With r2SCAN+rVV10, we obtain for ZrSbSe (C2/m, No. 12) a cell volume per atom of 22.9 Å3/atom.

With r2SCAN+rVV10, we obtain for Th4LaN5 (I4/m, No. 87) a shear modulus G of 88 GPa and an elastic modulus of 226 GPa.

Calculations on the (001) surface plane of Ti5CaO11 (P2_1/c, No. 14) with r²SCAN yield a specific surface energy of 1.00 J/m2.

With the RPA on formation and cohesion (on r2SCAN's orbitals), we obtain for IrS4 (P2_1/c, No. 14) a RPA energy of formation ΔEf of -0.20 eV per atom and an E_coh (RPA) of 3.83 eV per atom.

With GGA-PBEsol, we obtain for Hg8Mg7CaO16 (C2/m, No. 12) a net spin moment of 0.00 μB per atom.

With r2SCAN+rVV10, we obtain for the (110) surface plane of Sn2HgMgAs4 (I-4, No. 82) a specific surface energy of 0.68 J/m2.

With r²SCAN, we obtain for Li2NiSiO4 (Pmn21) a density ρ of 3.44 g/cc, a signed distance to the hull of all other phases (positive above) of 41 meV atom⁻¹ and a cohesive energy per atom of 5.28 eV per atom.

With r²SCAN, we obtain for Co3Fe2Ge (P-3m1, No. 164) a mean energy for a set of vacant lattice sites of 0.77 eV.

Calculations on SnHf15O32 (P1, No. 1) with r²SCAN yield an equilibrium crystal shape (ECS) flatness of 1.12, a Wulff area fraction of the main facet family of 27 % and an equilibrium crystal shape (ECS) sphericity Ψ of 0.875.

Calculations on LiHgAsO4 (Pnma) with r²SCAN yield an energy of the next band above the CBM at the same k-point, relative to the CBM of 1.71 eV, a smallest separation ΔE_min to the next band for near-edge hole states of 0.00 eV, an effective hole mass mh* along the direction of smallest mass of 0.69 mₑ, an effective hole mass mh* along the direction of largest mass of 16.07 mₑ, an energy separation between the VBM and the opposite-spin valence band edge of 0.00 eV and a vertical energy spacing from the valence band edge to the next band below of 0.05 eV.

With r²SCAN, we obtain for Ta6Nb5Rh (Immm) a cell volume per atom of 17.6 Å3/atom.

Calculations on Sn2AgCoSc2 (P3m1, No. 156) with r2SCAN+rVV10 yield a bulk elastic modulus of 85 GPa.

Calculations on HP-clinoenstatite MgSiO3 with r2SCAN+U yield an elongation of the Wulff polyhedron of 1.245, an equilibrium crystal shape (ECS) flatness of 1.2, a Wulff area fraction of the main facet family of 42 %, an average surface energy of the equilibrium crystal shape of 1.25 J/m2, a formation energy ΔEf for a 5 nm crystallite of -3.043 eV per atom and an equilibrium crystal shape (ECS) sphericity Ψ of 0.89.

Calculations on ZrRb2As2 (Ibam, No. 72) with r²SCAN yield a shear modulus G of 8 GPa and an elastic modulus of 20 GPa.

In experiments on InCuS2 (I-42d), the volume is 21.22 Å³/atom (diffraction). Calculations on InCuS2 (Pna2_1, No. 33) with HSE yield a cell volume per atom of 21.6 Å3/atom.

Calculations on CrMoF6 (R-3) with a search for hops corrected in HSE06 (with a learned potential, which alone relaxed some or all structures) (remark: here with no correction for the supercell's size) yield an activation energy for fluorine migration by the vacancy mechanism along the most favourable path, calculated with HSE06 of 0.925 eV.